Sn3Ce in Pm-3m, #221 | vdW-DF2 | isotropic shear modulus: 17.2 GPa | isotropic Young's modulus: 45.1 GPa | isotropic Poisson's ratio: 0.314 | elastic constant C11: 57.0 GPa | elastic constant C12: 32.1 GPa | elastic constant C13: 32.1 GPa [experiment: Young's modulus 69 GPa (nanoindentation), C11 81 GPa]
MnHoO3 in P63cm, #185 | PBE+U | isotropic shear modulus: 61.6 GPa | isotropic Young's modulus: 162 GPa | isotropic Poisson's ratio: 0.317 | elastic constant C11: 196 GPa | elastic constant C12: 114 GPa | elastic constant C13: 111 GPa
D88 Ti5Si3 | SCAN | isotropic shear modulus: 99.9 GPa | isotropic Young's modulus: 245 GPa | isotropic Poisson's ratio: 0.225 | elastic constant C11: 299 GPa | elastic constant C12: 118 GPa | elastic constant C13: 56.7 GPa [experiment: shear modulus 96 GPa (single crystal, Hill average of elastic constants measured by resonance), Young's modulus 268 GPa (nanoindentation), Poisson's ratio 0.22 (hexagonal D88 (Mn5Si3 type), single crystal, derived from measured single-crystal elastic constants), C11 285 GPa (hexagonal Ti5Si3, 298 K), C12 106 GPa (single crystal, rectangular parallelepiped resonance), C13 53.4 GPa (single crystal, rectangular parallelepiped resonance)]
Ga2ZnO4 spinel | r2SCAN+D3 | isotropic shear modulus: 87.7 GPa | isotropic Young's modulus: 230 GPa | isotropic Poisson's ratio: 0.310 | elastic constant C11: 275 GPa | elastic constant C12: 165 GPa | elastic constant C13: 165 GPa [experiment: Young's modulus 227 GPa (polycrystal)]